First-principles data

We ran DFT-PBEsol on HfO2 (Pca21) and found that its volume is 11 Å³ per atom. As measured, HfO2 (P21/c) has a volume of 11.53 Å³/atom (diffraction).
We ran DFT-PBEsol on tetragonal NbPd₄ (I4/m) (biaxial ε∥ = -1.5%, (001) plane) and found that its volume is 15 Å³ per atom.
We ran DFT-PBEsol on cubic BAs (F-43m) (-0.8% uniaxial strain along [110]) and found that its volume is 13 Å³ per atom. As measured, unstrained BAs (F-43m) has a volume of 13.63 Å³/atom (diffraction).
We ran SCAN+rVV10 on fluorite-type cobalt disilicide (Fm3̄m) (biaxial ε∥ = +2%, (110) plane) and found that its volume is 13 Å³ per atom. Experimentally, unstrained CoSi2 (Fm-3m) has a volume of 12.87 Å³/atom (diffraction).
We ran hybrid DFT (HSE06) on L12 Ir₃Zr and found that its volume is 15 Å³ per atom. Experimentally, Ir3Zr (Pm-3m) has a volume of 15.33 Å³/atom (diffraction).
When SrGa2Te4 (I422) is calculated with r²SCAN+D3(BJ), the volume is 33 Å³ per atom. Experiment gives SrGa2Te4 (Cccm) a volume of 32.54 Å³/atom (diffraction).
When monoclinic Ta₂TiW₃ (P2/m) is calculated with DFT-PBEsol, the volume is 16 Å³ per atom.
We ran DFT (LDA) on cubic SiZn₂ (Fm3̄m) and found that its volume is 16 Å³ per atom.